Simulation summary

compound  symmetry  system  experiment  functional  remark  result
BaMgOS  R3m  -  -  WC  -  calculated direct band gap 2.530 eV
Hf₂TiP₂O  #139  -  -  SevenNet-0 (machine-learned potential)  -  bulk modulus B_0 146 GPa
CsF  #194  -  -  B3PW91  -  calculated direct band gap 7.104 eV
ordered Zr₀.₇₅Ti₀.₂₅O₂  #215  -  -  GGA-PBEsol  -  calculated direct band gap 3.414 eV
In2GaAlS6  P-6m2  at 0.5 GPa  -  GGA-PBE  -  effective mass of electrons 0.10 m_e
NbIr₆Ge₆  #191  -  -  MACE-MPA-0 (machine-learned potential)  -  modulus of rigidity (Hill average) 53.95 GPa; isotropic Young's modulus in the Voigt–Reuss–Hill (VRH) scheme 150.3 GPa; second-order elastic constant C11 342.8 GPa; second-order elastic constant C12 186.8 GPa; second-order elastic constant C13 160.1 GPa; second-order elastic constant C33 419.6 GPa
La₂Pd₃IrSi₄  #99  -  -  PET-MAD-S 1.6 (machine-learned potential)  -  cell volume per atom 18 Å3/atom
BaSrCuO3  Imm2  +2% biaxial strain in the (001) plane  -  GGA-PBE  -  longest O bond length in the first coordination shell 2.091 Å; strain perpendicular to the (001) plane -1.397 %
β-KBiS₂  -  -  -  r²SCAN  -  min. optical phonon freq. at Γ (imag. as negative) 61.10 cm⁻¹
ordered RuGe₀.₂₅Si₀.₇₅  #146  -  -  GGA-PBE  doubtful: it includes the strain energy of another functional's geometry  ΔH_f -0.5 eV atom⁻¹
Zn7S5Se2  I-4m2  -  -  GGA-PBEsol  -  length of lattice vector a 3.848 Å; c 38.02 Å; density ρ 4.577 g/cm³; average nearest-neighbor distance ⟨d_NN⟩ 2.343 Å
ordered ReS₀.₇₅Se₁.₂₅  #156  -  -  LDA  doubtful: it includes the strain energy of another functional's geometry  ΔH_f -0.3 eV atom⁻¹
HfZr₂WC₄  #8  +0.5% [001] uniaxial strain  -  PET-OMAD-S (machine-learned potential)  -  cell volume per atom 12 Å3/atom
CdGeS₂  #140  (001) biaxial strain, ε_∥ = +3.6%, ε_⊥ = 0  -  optB88-vdW  -  DOS at E_F 0.398 states/eV per atom; E_strain 5.342 meV per atom; average in-plane normal stress (+ tensile, − compressive) 0.807 GPa
Sn₂GeGa₅  #156  -  -  optB88-vdW  doubtful: it includes the strain energy of another functional's geometry  ΔH_f 0.1 eV atom⁻¹
Cd₆S₅Se  #156  (101̄0) biaxial strain, ε = +1.6%  -  optB88-vdW  -  cell volume per atom 27 Å3/atom
Al3Sb2As  P3m1  -  -  GGA-PBEsol  doubtful: the gap is so narrow that the bands may be inverted  effective mass of electrons 0.07 m_e
ordered Hf₀.₅Zr₀.₂₅Ti₀.₂₅O₂  #12  (001) biaxial strain, ε = -1.5%  -  GGA-PBE  -  cell volume per atom 12 Å3/atom
ordered Sn₀.₃Ge₀.₄Si₀.₃  #8  (112̄0) biaxial strain, ε = +2%  -  GFN1-xTB (tight binding)  -  E_strain 7.167 meV per atom; average in-plane normal stress (+ tensile, − compressive) 2.170 GPa
SnWS₅  #107  -  -  GGA-PBE  -  ΔH_f -0.1 eV atom⁻¹
TiWCP  #160  (101̄0) biaxial strain, ε_∥ = +3.6%, ε_⊥ = 0  -  GGA-PBEsol  -  average DOS within approximately ±0.2 eV of the Fermi level 0.599 states/eV per atom; average v_F 3.498 10⁵ m/s; E_strain 47.70 meV per atom; average in-plane normal stress (+ tensile, − compressive) 15.27 GPa
YGa₂N₃  #164  -  -  GGA-PBE  -  effective mass of electrons 0.31 m_e
NbAs  #109  -1.5% [100] uniaxial strain  -  GGA-PBEsol  -  min. optical phonon freq. at Γ (imag. as negative) 149.3 cm⁻¹
MgAl2S2Se2  R-3m  -2.4% biaxial strain in the (0001) plane  -  PBE+D3(BJ)  -  strain perpendicular to the (0001) plane 1.183 %
ordered In₀.₄Ga₀.₄Al₀.₂Sb  #20  -  -  GGA-PBEsol  doubtful: it relaxed to a cell whose proportions differ from the given one's by over 8%  energy per atom referenced to the C2 atomic arrangement 0.355 meV per atom
rutile SnO2  P42/mnm  +2.4% biaxial strain in the (110) plane  -  r2SCAN+D3(BJ)  -  E_strain 22.43 meV per atom; average in-plane normal stress (+ tensile, − compressive) 11.84 GPa
Sc2GaAlO6  R3  -  -  GGA-PBE  -  calculated bandgap energy 4.5 eV
CoPtCu  #156  -  -  EAM (force field)  -  second-order elastic constant C44 44.77 GPa; ν_H 0.365; isotropic aggregate V_P 4.085 km s⁻¹; transverse sound velocity v_t of the polycrystalline aggregate 1.881 km s⁻¹; θ_D^el 272.4 K
LiPd₄HgAl₂  #166  -  -  GGA-PBEsol  -  average DOS within approximately ±0.2 eV of the Fermi level 0.364 states/eV per atom
AuCuNiSn  #216  -  -  LDA  -  average DOS within approximately ±0.2 eV of the Fermi level 0.469 states/eV per atom; average v_F 7.009 10⁵ m/s
Ga₂Se₃  #167  -  Ga2Se3 (Cc): volume 24.56 Å³/atom (diffraction)  GGA-PBEsol  -  cell volume per atom 21 Å3/atom
MnAg3  Pmm2  -  -  PET-OMat-S (machine-learned potential)  without LO-TO splitting  highest optical phonon frequency at Γ 174 cm⁻¹